[r2SCAN] Zr2Mn3Ir (#194): calculated energy gap = 0.00 eV
[HSEsol] zinc blende BAs: calculated energy gap = 1.75 eV [measured: band gap 1.82 eV (zincblende)]
[HSE06] TbSCl (#14) (remark: 4f levels left out): calculated energy gap = 3.66 eV
[HSEsol] Ag2HgSiTe2Se2 (#5): calculated energy gap = 1.18 eV
[HSE06] RbHI2 (#140): calculated energy gap = 4.78 eV
[HSE06] In6Se7 (#11): calculated energy gap = 0.50 eV [measured: band gap 0.52 eV (thermal activation of intrinsic conductivity)]
[r2SCAN] Sr3Sc4O9 (R3): calculated energy gap = 4.36 eV
[G0W0 with spin-orbit coupling] ZnBeTe2 (P-4m2): calculated energy gap = 2.71 eV
[HSE06] CsLaZnTe3 (#63): calculated energy gap = 2.32 eV [measured: band gap 2.12 eV (orthorhombic, approximate)]
[rev-vdW-DF2] Ba2CuO3 (Immm): calculated energy gap = 0.16 eV
[HSE06] Mg5(AsO4)3F (#176): calculated energy gap = 5.62 eV
[r2SCAN] Li4Sn (R-3m): calculated energy gap = 0.00 eV
[r2SCAN] LaMn2P2 (#139): calculated energy gap = 0.00 eV
[HSE06] MgCd2Se3 (#44): calculated energy gap = 2.17 eV
[r2SCAN] Zr6PdZn (#139): calculated energy gap = 0.00 eV
[r2SCAN] ScPd3Sn (#62): calculated energy gap = 0.00 eV
[HSE06] Mo2O3 (#12): calculated energy gap = 0.00 eV
[HSE06] ordered In0.75Ga0.25N (#8): calculated energy gap = 1.01 eV
[DD-RSH-CAM with spin-orbit coupling] clinobarylite (BaBe2Si2O7): calculated energy gap = 9.86 eV
[r2SCAN] hexagonal Co2Ge (#194): calculated energy gap = 0.00 eV [measured: band gap 0 eV (hexagonal, metallic, no gap)]
[HSE06] Ba4GeP4 (P-43n): calculated energy gap = 1.67 eV
[HSE06] Ga2GeO4F2 (Pnma): calculated energy gap = 5.06 eV
[HSE06] KZn4P3 (#166): calculated energy gap = 1.20 eV
[HSEsol] Li2GeTe3 (#36): calculated energy gap = 1.45 eV
[HSEsol] MgZnS2 (Pna21): calculated energy gap = 3.94 eV
[r2SCAN] Ti6TaRh5 (#123): calculated energy gap = 0.00 eV
[r2SCAN+rVV10] In3GaSb4 (I-42m) (remark: without spin-orbit coupling): calculated energy gap = 0.16 eV
[r2SCAN] Hf4ZrC4 (#87): calculated energy gap = 0.00 eV
[HSE06] NaInGeSe4 (I-4): calculated energy gap = 2.70 eV
[HSE06] Pb2EuI6 (#166): calculated energy gap = 2.21 eV
[G0W0 with spin-orbit coupling] CaPbTi2O6 (#26): calculated energy gap = 3.79 eV
[r2SCAN+rVV10] Ba2Si5N8 (Pmn21): calculated energy gap = 3.28 eV [measured: optical gap 4.43 eV (at an unstated temperature, by diffuse reflection, on a powder)]